First-principles data

compound & symmetry & system & functional & volume [Å³/atom] & measured \\
\hline
PbTiAs2O8 & C2/m, No. 12 & (010) in-plane biaxial strain of +3% & r²SCAN & 14.7 & - \\
VSn2TaO8 & Immm, No. 71 & - & MACE-MPA-0 (machine-learned potential) & 12.1 & - \\
Zr2CoNiSi2 & C2/m, No. 12 & uniaxial [100] strain of +1.5% & PBEsol & 14.6 & - \\
AgSb2F12 (silver(II) hexafluoroantimonate) & P-1, No. 2 & - & HSE06+D3(BJ) & 14.7 & volume = 14.65 Å³/atom (diffraction) \\
Ta2GaCl6 & C2/m, No. 12 & - & rev-vdW-DF2 & 23.1 & - \\
Li2RhGa & F-43m, No. 216 & (001) in-plane biaxial strain of -1.2% & HSE06 & 13.1 & unstrained Li2RhGa (F-43m): volume = 13.72 Å³/atom (diffraction) \\
Sc3WN4 & P2/c, No. 13 & - & PET-OMat-S (machine-learned potential) & 10.9 & - \\
TiPd7 & P-6m2 & - & PBEsol & 14.6 & - \\
rhombohedral calcium monouranate & - & - & PBEsol & 12.5 & - \\
rock-salt indium monophosphide & Fm-3m, No. 225 & (001) in-plane biaxial strain of -1% & GFN1-xTB (tight binding) & 19.7 & unstrained InP (F-43m): volume = 25.27 Å³/atom (diffraction) \\
ordered GeS0.4Se0.4Te0.2 & C2/m, No. 12 & - & PBEsol & 21.5 & - \\
MgCd3Zn2S6 & P3m1, No. 156 & (11-20) in-plane biaxial strain of -1% & PET-MAD-S 1.6 (machine-learned potential) & 22.8 & - \\
CO2-III & Cmce & +0.75% biaxial strain in the (010) plane & PET-MAD-S 1.6+D3(BJ) (machine-learned potential) & 14.3 & unstrained CO2 (Pa-3): volume = 14.82 Å³/atom (150 K, diffraction) \\
Ba4Mg3Cu & P4/mmm, No. 123 & - & PET-OMAD-S (machine-learned potential) & 35.9 & - \\
RuPd2NiSi4 & Pm, No. 6 & uniaxial [010] strain of +0.5% & PBEsol & 13.5 & - \\
SrAgAl3Ga3 & P4mm & -1.5% biaxial strain in the (100) plane & HSE06 & 20.3 & - \\
Tl2NbBr4I2 & I4/mmm, No. 139 & - & PET-OMat-S (machine-learned potential) & 36.5 & - \\
RuIr2Ge & Fm-3m, No. 225 & - & PET-OMat-S (machine-learned potential) & 14.9 & - \\
TaCu2 & Fd-3m, No. 227 & - & MACE-MPA-0 (machine-learned potential) & 13.7 & - \\
ordered Cs2Cd0.5Zn0.5Sn & C2/m, No. 12 & - & r²SCAN & 45.4 & - \\
Ge3Te4 & R-3m & at 3 GPa & rev-vdW-DF2 & 25.9 & - \\
Cd2HgTe3 & I4/mmm, No. 139 & - & r²SCAN & 28.3 & - \\
Nb2Si5C4Ge3 & R3m & at 1 GPa & r²SCAN & 14.5 & - \\
ordered Sc4.5Al1.5N & P-3m1, No. 164 & - & PBEsol & 18.1 & - \\